First-principles data

When the (100) face of orthorhombic ordered Sn₀.₅Ge₀.₅ in Fmmm (5.5 Å thick) is calculated with r2SCAN+SOC (remark: doubtful: it includes the strain energy of another functional's geometry), the surface energy is 0.46 J/m2. When the (110) face of tetragonal ordered Sc₀.₆Ga₀.₄N in I4/mmm (6.6 Å thick) is calculated with LDA, the electron affinity is 3.55 eV. We ran LDA on tetragonal intermetallic IrPd in P4/mmm and found that its density of states within about 0.4 eV of the Fermi level is 1.233 states/eV per atom and its energy of mixing from Pd and Ir in the Fm-3m structure is 173.9 meV/atom. When the (110) face of cubic intermetallic FeAl in Pm3̄m (6.1 Å thick) is calculated with PBEsol (remark: doubtful: it includes the strain energy of another functional's geometry), the surface energy is 2.37 J/m2. We ran GLLB-SC on orthorhombic ordered Ga₀.₅Al₀.₅N in Pmn2₁ and found that its theoretical smallest direct gap is 4.374 eV. When monoclinic Mn₂V₂O₇ (manganese vanadium oxide) in C2/m is calculated with WC (remark: doubtful: it includes the strain energy of another functional's geometry), the energy of formation is -2.29 eV/atom. When a slab model of the (101) surface of AgO (silver oxide) (roughly 8 Å in thickness, outermost O sites occupied by Se) is calculated with LDA, the density of states within about 0.2 eV of the Fermi level is 0.368 states/eV per atom. We ran SevenNet-0+D3(BJ) (machine-learned potential) on a neutral Cs vacancy in vacancy-ordered double perovskite Cs2SnCl6 in Fm-3m (36-atom cell, from the pure elements) and found that its defect formation energy is 4.35 eV. When Zn substituting for Sn (site 2 of 2) in AgCu2Sn in Pmm2 (25% Zn) is calculated with PBE, the density of states within about 0.4 eV of the Fermi level is 0.283 states/eV per atom. Experiment gives bulk AgCl (rock-salt, Fm-3m) a band gap of 3.2 eV (300 K, indirect). We ran r2SCAN on the (001) face of B1 AgCl (10.9 Å thick) and found that its theoretical band gap is 1.62 eV. We ran LDA on the (112̄0) face of hexagonal intermetallic LiIr in P6̄m2 (4.0 Å thick) and found that its work function is 3.59 eV. When trigonal ordered In₀.₅Ga₀.₅P in P3m1 is calculated with PBE, the lattice constant a is 4.042 Å, the lattice constant c is 6.675 Å, the density is 4.334 g/cm³, the mean distance to the nearest neighbour is 2.437 Å and the shortest distance between two atoms is 2.387 Å. When a neutral Ga vacancy (site 1 of 2) in InGa2N3 in P63mc (36-atom cell) is calculated with PBEsol (remark: doubtful: the moment doesn't fit the electron count, so bands are partly filled on this k-mesh), the theoretical gap between filled and empty levels is 0.000 eV. We ran PBE on Zn substituting for Si in Ni2GeSi in P21/m (1 in 8) (remark: doubtful: it includes the strain energy of another functional's geometry) and found that its substitution energy is 0.64 eV. When rhombohedral Hf₄C₃N in R3̄m is calculated with PBE, the lattice constant a is 3.272 Å and the lattice constant c is 31.99 Å. When AlPb2NbO6 in Pmm2 is calculated with HSEsol, the theoretical band gap is 2.81 eV. We ran PBEsol on TaNb3P4 in C2 and found that its mean distance from Nb to its 6 nearest neighbours is 2.521 Å and its mean distance from Ta to its 6 nearest neighbours is 2.521 Å. We ran PBE on a neutral N interstitial (Nᵢ) in D022 Al₃V in I4/mmm (36 atoms per supercell) and found that its density of states within about 0.4 eV of the Fermi level is 0.355 states/eV per atom. When the (110) face of monoclinic intermetallic Fe₄Ni₃ in C2/m (7.9 Å thick) is calculated with RPBE, the work function is 4.09 eV. We ran r2SCAN+D3(BJ) on monoclinic MoHfW₂S₄Se₄ in Pm and found that its mean distance from Mo to its 6 nearest neighbours is 2.508 Å and its mean distance from Hf to its 6 nearest neighbours is 2.556 Å. We ran PBEsol on the (100) face of monoclinic intermetallic In₆Sn in C2/m (11.2 Å thick) and found that its surface energy is 0.51 J/m2. We ran r2SCAN on trigonal ordered Hg₀.₅Mg₀.₅Se in P3m1 and found that its lattice constant a is 4.300 Å and its lattice constant c is 6.973 Å. When a nanosheet of BiSbS₃ is calculated with PBE, the theoretical band gap is 0.66 eV. When a neutral Si monovacancy (V_Si) (4-fold site) in rhombohedral ordered Ge₀.₅Si₂.₅N₄ in R3̄m (28-atom supercell, referenced to the pure elements) is calculated with PBE, the defect formation energy is 9.64 eV. When the (001) surface of rock-salt MgSe in Fm-3m (10.9 Å film) is calculated with SCAN, the electron affinity is 3.01 eV. We ran PBEsol on a neutral N monovacancy (V_N) (next to 3 Ga and 1 In) in monoclinic InGa₂Al₂N₅ (indium gallium aluminum nitride) in Cm (30 atoms per supercell) (remark: doubtful: it relaxed to a cell whose proportions differ from the given one's by over 8%) and found that its theoretical widest gap near the Fermi level is 0.887 eV and its theoretical gap between filled and empty levels is 0.000 eV. Measurements on Li4GeS4 (orthorhombic, Pnma) find a band gap of 4.13 eV. We ran HSE06@PBE on Li4GeS4 in Cmcm and found that its theoretical band gap is 3.03 eV. We ran r2SCAN+D4 on In9Ga3Se6Te5S in P31m (remark: doubtful: it includes the strain energy of another functional's geometry) and found that its energy of formation is -0.53 eV/atom. When Ga2AlSbAs2 in Cm is calculated with PBEsol (remark: doubtful: the gap is so narrow that the bands may be inverted), the mean electron mass is 0.04 m_e. We ran optB88-vdW on a Hg substitutional on In (Hg_In) (next to 1 As and 3 P) in monoclinic GaInPAs in Cm (1 of 9 replaced) and found that its theoretical gap between filled and empty levels is 0.000 eV. When HgTe (F-43m) is measured, the band gap is 0 eV (a semimetal, at an unstated temperature). When cinnabar HgTe is calculated with r2SCAN, the theoretical band gap is 0.95 eV. When the (100) face of orthorhombic NbMoSi₄ (niobium molybdenum silicide) in Cmmm (9.2 Å thick) is calculated with PBE, the density of states within about 0.2 eV of the Fermi level is 0.625 states/eV per atom.